Computed values

Q: What does MACE-MPA-0 (machine-learned potential) give for MnSbSe2I (C2/m, no. 12)?
A: The volume is 28.2 Å³/atom.
Experiment gives MnSbSe2I (C2/m) a volume of 27.15 Å³/atom (153 K, diffraction).

Q: What does DFT-PBE give for MnP-type nickel monosilicide (Pnma, no. 62)?
A: The volume is 12.2 Å³/atom.
Measurements on it find a volume of 12.09 Å³/atom (diffraction).

Task: estimate the DFT-PBE result for RuNiSi4 (P4/mmm).
Answer: volume 14.3 Å³/atom

Q: What does DFT-PBEsol give for InGa2Al3PN5 (Cm, no. 8)?
A: The volume is 13.0 Å³/atom.